Compound & Space group & System & Method & Result & observed \\
\hline
orthorhombic Ca₃GeO & Imma, no. 74 & uniaxial ε_[100] = +2%, ε_⊥ = 0 & HSE03 & calculated energy band gap 0.4 eV & unstrained Ca3GeO (Imma): band gap 0.8 eV (powder, diffuse reflectance) \\
tetragonal Ag₂CaSe₄ & I4₁/a, no. 88 & - & GGA-PBEsol & electronic density of states near the Fermi level (within about 0.4 eV) 0.316 states/eV per atom & - \\